Task: estimate the PBE result for HfWO5 (I4mm, no. 107) (under 5 GPa pressure).
Answer: length of lattice vector a 5.300 angstrom, cell length c 9.389 angstrom, ρ 5.571 g cm⁻³, mean nearest-neighbour (NN) spacing 1.860 angstrom, smallest first-neighbour distance of oxygen 1.808 angstrom and distance from oxygen to the furthest atom in its first coordination sphere 2.000 angstrom

Q: What does GFN1-xTB (tight binding) give for GeSi3 (R3m, no. 160) (biaxially strained by -2.4% in the (0001) plane) (remark: without LO-TO splitting)?
A: The highest Γ-point phonon frequency is 477 cm-1.
Measurements on Si0.75Ge0.25 (diamond-type random alloy, Fd-3m) find a highest zone-centre phonon of 502 cm⁻¹ (film, 300 K, Raman scattering).

Q: What does r2SCAN+rVV10 give for HfTi3Si8 (Amm2, no. 38)?
A: The electronic density of states near the Fermi level (within about 0.4 eV) is 0.250 states/eV per atom.

Q: What does SevenNet-0+D3(BJ) (machine-learned potential) give for corundum-type gallium sesquioxide?
A: The G_Hill is 80.99 GPa, the Hill Young's modulus E_H is 215.5 GPa and the relative energy vs. the C2/m polymorph is 17.16 meV atom⁻¹.
Experiment gives Ga2O3 (R-3c) a Young's modulus of 283.4 GPa (film, (0001) face, nanoindentation). Experiment gives Ga2O3 (β, C2/m) a shear modulus of 88 GPa (Voigt average from measured single-crystal stiffnesses).

Task: estimate the PBE result for Mn2FeNi (P2/m, no. 10) (remark: doubtful).
Answer: magnetization M 0.49 μB/atom

Q: What does PBE give for Zn2InAl3O8 (R-3m, no. 166) (under 12 GPa pressure)?
A: The V/N is 10.0 Å^3/atom.

Q: What does PW91 give for ScInO3 (R3c)?
A: The V/N is 12.7 Å^3/atom.

Q: What does PBE give for NiCoAl (F-43m, no. 216) (biaxially strained by -1.5% in the (001) plane)?
A: The calculated E_g is 0.00 eV.

Q: What does PBEsol give for CsBrF (I4/mmm, no. 139) (+1.5% (001) biaxial strain, out-of-plane dimension fixed) (remark: doubtful)?
A: The orientationally averaged effective hole mass (harmonic average) is 2.895 m₀.

Q: What does PET-OMat-S+D3(BJ) (machine-learned potential) give for Na3LiGe4 (Pnma)?
A: The lowest zone-center optical phonon frequency (negative if imaginary) is 30.11 cm-1.

Q: What does PET-OMat-S+D3(BJ) (machine-learned potential) give for Sn5Ge6Si3 (R3m, no. 160)?
A: The G_Hill is 32.86 GPa, the Hill Young's modulus E_H is 81.09 GPa, the elastic tensor component C11 is 98.60 GPa, the elastic tensor component C12 is 28.54 GPa, the elastic tensor component C13 is 22.81 GPa and the elastic tensor component C33 is 111.7 GPa.

Task: estimate the r2SCAN result for NaH2As3O9 (P-1, no. 2).
Answer: length of lattice vector a 7.215 angstrom, cell length b 7.554 angstrom, cell length c 7.855 angstrom, ρ 3.773 g cm⁻³ and mean nearest-neighbour (NN) spacing 1.555 angstrom
Measurements on it find a = 7.167, b = 7.575, c = 7.85 Å (diffraction structure determination, on the paper's own axes).

Q: What does PBEsol give for HfTi2WO8 (Imm2, no. 44)?
A: The electronic density of states near the Fermi level (within about 0.4 eV) is 0.485 states/eV per atom, the spin polarization near E_F is 26.09 % and the maximum site-projected spin moment is 0.632 Bohr magnetons.

Task: estimate the PBE result for zinc-blende GaSb (F-43m).
Answer: bulk modulus B 45 GPa
Experimentally, it has a bulk modulus of 56.43 GPa.

Task: estimate the PBEsol+D3(BJ) result for a free-standing 2D crystal of Tl2Ga2SeSTe2 (remark: doubtful).
Answer: ionization energy 5.14 eV

Task: estimate the PBEsol result for a free-standing 2D crystal of cadmium(II) selenide.
Answer: ionization energy 5.04 eV

Q: What does MACE-MPA-0+D3(BJ) (machine-learned potential) give for rubidium iodide (P6_3/mmc, no. 194) (at 1 GPa, starting from the P63/mmc structure)?
A: The G_Hill is 5.92 GPa, the Hill Young's modulus E_H is 15.69 GPa, the elastic tensor component C11 is 18.67 GPa, the elastic tensor component C12 is 12.95 GPa, the elastic tensor component C13 is 12.20 GPa and the elastic tensor component C33 is 23.54 GPa.
In the lab, RbI (Fm-3m) at ambient pressure shows a shear modulus of 4.9 GPa (polycrystal, 298 K) and a Young's modulus of 13 GPa (polycrystal, 298 K).

Task: estimate the PBE result for LiAuB2Si2 (P-3m1).
Answer: V/N 13.5 Å^3/atom

Task: estimate the MACE-MPA-0 (machine-learned potential) result for 3R-LaCuO2 (biaxially strained by -1.5% in the (0001) plane).
Answer: V/N 18.1 Å^3/atom
As measured, unstrained LaCuO2 (R-3m) has a volume of 18.10 Å³/atom (diffraction).

Q: What does PBEsol give for Pd (Fm-3m)?
A: The bulk modulus B is 204 GPa.
Experiment gives it a bulk modulus of 187 GPa (fcc).

Task: estimate the PBEsol result for rhenium (P6_3/mmc, no. 194) (+2% uniaxial strain parallel to [0001]).
Answer: electronic density of states near the Fermi level (within about 0.2 eV) 0.685 states/eV per atom, average band velocity magnitude at E_F 5.686 10⁵ m/s, E(ε) − E(0) 10.39 meV atom⁻¹ and uniaxial stress σ (positive in tension) 11.63 GPa

Task: estimate the PET-OMat-S+D3(BJ) (machine-learned potential) result for BaCaHf2O6 (Pmm2, no. 25) (under 2 GPa pressure).
Answer: V/N 14.0 Å^3/atom

Task: estimate the PBE+D3(BJ) result for HfVSSe3 (P3m1, no. 156) (-0.5% uniaxial strain parallel to [1-100]).
Answer: magnetization M 0.17 μB/atom

Q: What does PBE give for CrReO6 (P4/mmm) (at 5 GPa) (remark: doubtful)?
A: The smallest first-neighbour distance of chromium is 1.840 angstrom and the distance from chromium to the furthest atom in its first coordination sphere is 1.842 angstrom.